DFT results

Formula & Space group & Case & Method & Remark & Result & measured \\
\hline
diselenium pentoxide & P2$_1$/c, #14 & - & r2SCAN and r2SCAN+rVV10 & - & highest polar longitudinal frequency 1030 cm-1 & - \\
ilmenite silver antimonate & R$\bar{3}$, #148 & - & r2SCAN + spin-orbit coupling & The undoped crystal's own electrons and holes change the coefficient by 10 μV/K or more up to 10¹⁹ per cm³ at 600 K and up to 10²⁰ at 900 K, and the second set's often at heavier doping and lower temperature too. Those values, of which some even have their sign reversed, hang on the gap, and on giving electrons and holes the same relaxation time. r2SCAN usually makes a gap too narrow. HSE06 gives these bands a gap of 1.79 eV & undoped Seebeck coefficient (600 K) -400 μV/K; undoped Seebeck coefficient (900 K) -275 μV/K & - \\
Ca$_3$SiN$_3$F & C2/c, #15 & electrons as charge carriers & HSE06 + spin-orbit coupling & - & Seebeck coefficient at 900 K (doping 1e+18 per cm³) -544 μV/K; Seebeck coefficient at 900 K (doping 1e+19 per cm³) -347 μV/K; Seebeck coefficient at 900 K (doping 1e+20 per cm³) -166 μV/K; Seebeck coefficient at 900 K (doping 1e+21 per cm³) -67 μV/K & - \\
PtSnSe$_4$ & P2/m, #10 & - & r2SCAN + spin-orbit coupling & The undoped crystal's own electrons and holes change the coefficient by 10 μV/K or more up to 10¹⁸ per cm³ at 600 K and up to 10¹⁹ at 900 K, and the second set's often at heavier doping and lower temperature too. Those values hang on the gap, and on giving electrons and holes the same relaxation time. r2SCAN usually makes a gap too narrow. HSE06 gives these bands a gap of 0.86 eV & undoped conductivity over relaxation time (300 K) 0.00013 ×10¹⁸ per Ω m s; undoped conductivity over relaxation time (600 K) 0.064 ×10¹⁸ per Ω m s; undoped conductivity over relaxation time (900 K) 0.61 ×10¹⁸ per Ω m s & - \\
SrBiO3 & C2/m & - & r2SCAN + spin-orbit coupling & The undoped crystal's own electrons and holes change the coefficient by 10 μV/K or more up to 10¹⁸ per cm³ at 600 K and up to 10¹⁹ at 900 K, and the second set's often at heavier doping and lower temperature too. Those values, of which some even have their sign reversed, hang on the gap, and on giving electrons and holes the same relaxation time. r2SCAN usually makes a gap too narrow. HSE06 gives these bands a gap of 0.97 eV & undoped Seebeck coefficient (300 K) -343 μV/K; undoped Seebeck coefficient (600 K) -172 μV/K; undoped Seebeck coefficient (900 K) -128 μV/K & - \\
CZTS & Pmn2$_1$, #31 & 300 K & DFT-r2SCAN & - & lattice thermal conductivity 9.0 W/(m K); isotopically pure lattice thermal conductivity 9.1 W/(m K); lattice thermal conductivity in 100 nm grains 3.6 W/(m K); lattice thermal diffusivity 4.7 mm²/s; isochoric heat capacity 1.91 MJ/(m³ K); heat capacity weighted anharmonic linewidth percent of frequency 2.0 & Cu2ZnSnS4 (I-4): thermal conductivity = 5.1 W/(m K) (single crystal, 295 K, 3-omega method) \\
ErScS$_3$ & Pnma, #62 & - & DFT-r2SCAN & - & rms displacement along one axis at 0 K (Er) 0.038 Å; rms displacement along one axis at 0 K (Sc) 0.046 Å; rms displacement along one axis at 0 K (S) 0.052 Å & - \\
half-Heusler ThNiSn & - & holes & HSE06 + spin-orbit coupling & - & Seebeck coefficient at 900 K (doping 1e+18 per cm³) -25 μV/K; Seebeck coefficient at 900 K (doping 1e+19 per cm³) 5 μV/K; Seebeck coefficient at 900 K (doping 1e+20 per cm³) 161 μV/K; Seebeck coefficient at 900 K (doping 1e+21 per cm³) 116 μV/K & - \\
alpha-SrCr$_2$O$_4$ & - & 600 K & r2SCAN+U & - & frequency below which heat is carried (50%) 123 cm-1; frequency below which heat is carried (90%) 298 cm-1 & - \\
half-Heusler TiPtSn & F-43m & - & DFT-r2SCAN & - & rms displacement along one axis at 298 K (Ti) 0.067 Å; rms displacement along one axis at 298 K (Pt) 0.066 Å; rms displacement along one axis at 298 K (Sn) 0.069 Å & - \\
hafnium dodecaboride & Fm$\bar{3}$m, #225 & - & PBEsol + spin-orbit coupling & - & highest phonon energy 140 meV & - \\
Al$_2$Se$_2$S & C2/m, #12 & 600 K & r2SCAN+rVV10 & - & median free path (heat carriers) 24 nm; median speed (heat carriers) 2.7 km/s; median lifetime (heat carriers) 7.9 ps & - \\
Ruddlesden-Popper Sr$_2$FeO$_4$ & - & - & DFT-PBEsol & - & electron phonon coupling lambda (carriers by spin, minority) 0.38; transport electron phonon coupling (carriers by spin, minority) 0.40 & - \\
AlB2-type manganese diboride & - & - & DFT-PBEsol & - & current weighted mean free path at 300 K 9.4 nm; size of the currents spin polarisation 0.0 % & - \\
LuBiO3 & R3c & holes & r2SCAN + spin-orbit coupling & - & Seebeck coefficient at 300 K (doping 1e+18 per cm³) 797 μV/K; Seebeck coefficient at 300 K (doping 1e+19 per cm³) 598 μV/K; Seebeck coefficient at 300 K (doping 1e+20 per cm³) 401 μV/K; Seebeck coefficient at 300 K (doping 1e+21 per cm³) 207 μV/K & - \\
antifluorite lithium telluride & Fm$\bar{3}$m, #225 & - & DFT-r2SCAN & - & isochoric specific heat at 298 K 0.476 J/(g K) & - \\
Ba$_4$MnGa$_2$S$_6$F$_4$ & Cmce, #64 & - & DFT-r2SCAN & - & rms displacement at 298 K (F, a) 0.114 Å; rms displacement at 298 K (F, b) 0.110 Å; rms displacement at 298 K (F, c) 0.115 Å & - \\
K$_4$BeP$_2$ & R$\bar{3}$m, #166 & - & r2SCAN + spin-orbit coupling & - & undoped conductivity over relaxation time (a, 900 K) 0.00087 ×10¹⁸ per Ω m s; undoped conductivity over relaxation time (c, 900 K) 0.00079 ×10¹⁸ per Ω m s & - \\
güggenite (Cu$_2$MgO$_3$) & - & - & DFT-r2SCAN & - & rms displacement at 298 K (O, a) 0.068 Å; rms displacement at 298 K (O, b) 0.076 Å; rms displacement at 298 K (O, c) 0.085 Å & - \\
wurtzite-stannite Ag$_2$HgSnSe$_4$ & - & holes & r2SCAN + spin-orbit coupling & The undoped crystal's own electrons and holes change the coefficient by 10 μV/K or more up to 10¹⁹ per cm³ at 300 K, up to 10²⁰ at 600 K and up to 10²⁰ at 900 K, and the second set's often at heavier doping and lower temperature too. Those values, of which some even have their sign reversed, hang on the gap, and on giving electrons and holes the same relaxation time. r2SCAN usually makes a gap too narrow. HSE06 gives these bands a gap of 0.41 eV & highest power factor over relaxation time (300 K) 5.2 ×10¹⁰ W/(m K² s); highest power factor over relaxation time (600 K) 19 ×10¹⁰ W/(m K² s); highest power factor over relaxation time (900 K) 33 ×10¹⁰ W/(m K² s) & - \\
Ba2GaSnP & P2_1/m & - & r2SCAN + spin-orbit coupling & The undoped crystal's own electrons and holes change the coefficient by 10 μV/K or more up to 10¹⁹ per cm³ at 300 K, up to 10²⁰ at 600 K and up to 10²⁰ at 900 K, and the second set's often at heavier doping and lower temperature too. Those values hang on the gap, and on giving electrons and holes the same relaxation time. r2SCAN usually makes a gap too narrow. HSE06 gives these bands a gap of 0.25 eV & undoped Seebeck coefficient (300 K) 38 μV/K; undoped Seebeck coefficient (600 K) 35 μV/K; undoped Seebeck coefficient (900 K) 26 μV/K & - \\
tantalum trisulfide & P2$_1$/m, #11 & 600 K & r2SCAN+rVV10 & - & frequency below which heat is carried in 100 nm grains (50%) 45 cm-1; frequency below which heat is carried in 100 nm grains (90%) 221 cm-1 & - \\
FeGaTeO$_6$ & P$\bar{3}$1c, #163 & 600 K & r2SCAN+U & - & lattice thermal conductivity (a) 4.6 W/(m K); lattice thermal conductivity (b) 4.6 W/(m K); lattice thermal conductivity (c) 4.4 W/(m K) & - \\
Li$_4$SeO$_5$ & C2/c, #15 & holes & HSE06 + spin-orbit coupling & - & Seebeck coefficient at 300 K (doping 1e+18 per cm³) 681 μV/K; Seebeck coefficient at 300 K (doping 1e+19 per cm³) 483 μV/K; Seebeck coefficient at 300 K (doping 1e+20 per cm³) 289 μV/K; Seebeck coefficient at 300 K (doping 1e+21 per cm³) 123 μV/K & - \\
Sn2B2O5 & P1 & - & DFT-r2SCAN & signs depend on the cell's orientation & second-harmonic coefficient (d14) 0.57 pm/V; second-harmonic coefficient (d32) 0.57 pm/V; second-harmonic coefficient (d23) -0.44 pm/V; second-harmonic coefficient (d31) 0.29 pm/V & - \\
AgCd$_2$AlTe$_4$ & I$\bar{4}$2m, #121 & - & r2SCAN and r2SCAN+rVV10 & - & largest Pockels coefficient 5.70 pm/V; largest n3r 118 pm/V; largest n3r over the permittivity along the field 11.6 pm/V & - \\
BaIn$_2$As$_2$ & P2/m, #10 & electrons as charge carriers & HSE06 + spin-orbit coupling & - & Seebeck coefficient at 600 K (doping 1e+18 per cm³) -336 μV/K; Seebeck coefficient at 600 K (doping 1e+19 per cm³) -161 μV/K; Seebeck coefficient at 600 K (doping 1e+20 per cm³) -78 μV/K & - \\
CuAlP$_2$Se$_6$ & R3, #146 & 600 K & r2SCAN+rVV10 & - & lattice thermal conductivity (a) 1.2 W/(m K); lattice thermal conductivity (b) 1.2 W/(m K); lattice thermal conductivity (c) 0.36 W/(m K) & - \\
Sc$_3$Si$_5$ & Fdd2, #43 & - & DFT-r2SCAN & - & plasma energy (a) 3.1 eV; plasma energy (b) 3.8 eV; plasma energy (c) 2.7 eV & - \\
Sc$_4$SbN$_3$ & P6$_3$/mmc, #194 & 600 K & DFT-r2SCAN & - & frequency below which heat is carried in 100 nm grains (50%) 150 cm-1; frequency below which heat is carried in 100 nm grains (90%) 276 cm-1 & - \\
barium tritelluride & P$\bar{4}$2$_1$m, #113 & holes & HSE06 + spin-orbit coupling & - & highest power factor over relaxation time (300 K) 23 ×10¹⁰ W/(m K² s); highest power factor over relaxation time (600 K) 41 ×10¹⁰ W/(m K² s); highest power factor over relaxation time (900 K) 54 ×10¹⁰ W/(m K² s) & - \\
zirconyl fluoride & Pca2$_1$, #29 & - & r2SCAN and r2SCAN+rVV10 & - & static dielectric constant 12.9 & - \\